First-principles data

Al2ScN3 [P3m1, trigonal] was studied in optB86b-vdW, where its theoretical largest eigenvalue gap in the neighborhood of the Fermi level equals 2.918 eV and its theoretical occupied-unoccupied gap equals 2.918 eV.
Within DFT-HSE06, As_Te (site 3 of 3) in Cu2SiTe3 [Cc, monoclinic] (1 in every 18 substituted) is found to have a theoretical largest eigenvalue gap in the neighborhood of the Fermi level of 0.867 eV and a theoretical occupied-unoccupied gap of 0.000 eV.
Within DFT (LDA), P_O (site 1 of 2) in Rh4BaO8 [R-3m, rhombohedral] (1 in every 16 substituted) is found to have a theoretical largest eigenvalue gap in the neighborhood of the Fermi level of 0.276 eV and a theoretical occupied-unoccupied gap of 0.000 eV.
Within DD-r2SCANH, delafossite CuScO2 [R-3m, rhombohedral] is found to have a theoretical largest eigenvalue gap in the neighborhood of the Fermi level of 3.958 eV and a theoretical occupied-unoccupied gap of 3.958 eV. As measured, it has an optical gap of 3.88 eV (3-layer polytype, powder, UV-vis absorption spectra).